compound, space group, system, theory, remark, result, experimental value
Zr3NiO, "Cmcm, #63", under uniaxial strain of +1% in the [100] direction, EV93, -, density of states within about 0.2 eV of the Fermi level 0.716 states/eV per atom, -
Cu3Ag, "Pmmn, #59", -, r2SCAN meta-GGA, -, density of states within about 0.2 eV of the Fermi level 0.315 states/eV per atom, -
4H-stannic sulfide, "P6_3mc, #186", under uniaxial strain of -1% in the [11-20] direction, HSE06+D3, -, calculated band gap 2.24 eV, "unstrained SnS2 (4-layer polytype, P63mc): band gap 2.22 eV (optical absorption)"
Ni2AuIn4, "R-3m, #166", -, DFT (PBEsol), -, lowest optical phonon at the zone centre (negative if imaginary) 74.45 cm⁻¹, -
CoNiGa2, "Pm, #6", -, PET-OMat-S (machine-learned potential), -, lowest optical phonon at the zone centre (negative if imaginary) 66.82 cm⁻¹, -
Fe2MnNiGe8, "Immm, #71", -, HSE06 hybrid DFT, -, magnetic moment 0.25 μB per atom, -
Pd3ZrSSe4, "P3m1, #156", -, r2SCAN meta-GGA, -, density of states within about 0.2 eV of the Fermi level 0.578 states/eV per atom, -
Y2PdMn3Ga4, P-4m2, -, HSE12, -, density of states within about 0.2 eV of the Fermi level 0.323 states/eV per atom; spin polarisation near the Fermi level 15.90 %; largest spin moment on one atom 4.406 μB, -
Mn2CuIn3, "P4/mmm, #123", -, MACE-MPA-0 (machine-learned potential), -, shear modulus (Hill average) 22.24 GPa; Young's modulus (Hill average) 60.01 GPa; elastic constant C11 89.59 GPa; elastic constant C12 56.04 GPa; elastic constant C13 57.55 GPa; elastic constant C33 77.15 GPa, -
Ga8TeSe4S3, "P3m1, #156", biaxially strained by -1.6% in the (0001) plane, HSE06+D3, -, volume 23.9 Å³ per atom, -
K2N2Cl, "C2/m, #12", "uniaxial strain ∥ [100]: +2.25%, transverse dimensions constant", r2SCAN meta-GGA, -, calculated band gap 0.00 eV, -
NbW8, I4/mmm, -, r2SCAN meta-GGA, -, volume 16.2 Å³ per atom, -
LuCu4Al8, I4/mmm, -, HSE06 hybrid DFT, doubtful: it includes the strain energy of another functional's geometry, formation energy -0.30 eV per atom, -
Sr2AuZn2Sb3, "P6_3/mmc, #194", under 0.5 GPa, DFT (PBEsol), -, volume 26.7 Å³ per atom, -
M-diniobium pentoxide, "I4/mmm, #139", under uniaxial strain of -1% in the [110] direction, DFT (PBEsol), without LO-TO splitting, highest zone-center phonon 1008 cm⁻¹, "unstrained Nb2O5 (H, P2/m): highest zone-centre phonon 995 cm⁻¹ (298 K)"
silver thioaluminate (AgAlS2), "Ama2, #40", -, PET-OMat-S (machine-learned potential), -, volume 21.8 Å³ per atom, AgAlS2 (P3m1): volume 18.14 Å³/atom (diffraction)
Y2Ni4AlGe3, "P-4m2, #115", under uniaxial strain of +1.5% in the [100] direction, SevenNet-0 (machine-learned potential), -, volume 16.1 Å³ per atom, -
NbNiSi3, "Cmmm, #65", "uniaxial strain ∥ [001]: +1.6%, transverse dimensions constant", DFT-LDA, -, calculated band gap 0.00 eV, -
Zr3TiAs4, "P3m1, #156", -, rSCAN, -, calculated band gap 0.00 eV, -
RuIr2Ge, "Fm-3m, #225", -, PBEsol+DMFT, -, largest lasting moment of a d shell in the paramagnet 0.605 μB; largest instantaneous moment of a d shell 1.595 μB; mass enhancement of the quasiparticles 1.290, -
MoIr2Co, "Cmcm, #63", -, r2SCAN meta-GGA, -, density of states within about 0.2 eV of the Fermi level 0.850 states/eV per atom, -
CaZrSeO6, "P312, #149", biaxially strained by -0.8% in the (11-20) plane, DFT (PBEsol), -, "energy relative to the unstrained cell 1.018 meV/atom; mean in-plane stress, positive in tension -1.299 GPa", -
Tl2SnF2Cl4, C2/m, +2% biaxial strain in the (001) plane, HSE06 hybrid DFT, -, calculated smallest direct gap 4.516 eV, -
ScMn2Ga5, "I4/mmm, #139", (101)-layered antiferromagnetic order, DFT (PBEsol), -, magnetic moment 0.00 μB per atom, -
TiNi6Bi, "P4/mmm, #123", -, DFT (PBEsol), -, lowest optical phonon at the zone centre (negative if imaginary) 91.12 cm⁻¹, -
RuPtAl2, "P4/mmm, #123", ordered P4/mmm structure with 67% unlike-atom pairs, PET-MAD-S 1.6 (machine-learned potential), -, volume 13.7 Å³ per atom, -
BNT (NaBiTi2O6), "P4mm, #99", -, DFT (PBEsol), doubtful: it relaxed to a cell whose proportions differ from the given one's by over 8%, volume 12.3 Å³ per atom, -
CsScTe2, "P6_3/mmc, #194", -, DFT (PBEsol), -, elastic constant C13 20.75 GPa; elastic constant C33 64.29 GPa; elastic constant C44 21.38 GPa; Poisson's ratio (Hill average) 0.258; longitudinal speed of sound in a polycrystal 3.296 km/s; transverse speed of sound in a polycrystal 1.883 km/s, -
Mg2SnSiAs4, "I-4, #82", biaxially strained by -2% in the (100) plane, DFT-LDA, -, "hole mass (harmonic mean over directions) 0.226 m_e; energy relative to the unstrained cell 5.083 meV/atom; mean in-plane stress, positive in tension -1.621 GPa", -
MgHg4S2Se3, "R3m, #160", -, SevenNet-0 (machine-learned potential), -, formation energy -0.40 eV per atom, -
Pb2Cd2SeTe3, "I4/mmm, #139", -, PET-MAD-S 1.6 (machine-learned potential), -, shear modulus (Hill average) 23.25 GPa; Young's modulus (Hill average) 59.30 GPa; elastic constant C11 102.7 GPa; elastic constant C12 20.52 GPa; elastic constant C13 16.93 GPa; elastic constant C33 83.55 GPa, -
monoclinic barium bismuth oxide, "C2/m, #12", under uniaxial strain of +1.5% in the [001] direction, PET-OMat-S (machine-learned potential), -, "energy relative to the unstrained cell 1.571 meV/atom; uniaxial stress, positive in tension 2.017 GPa", -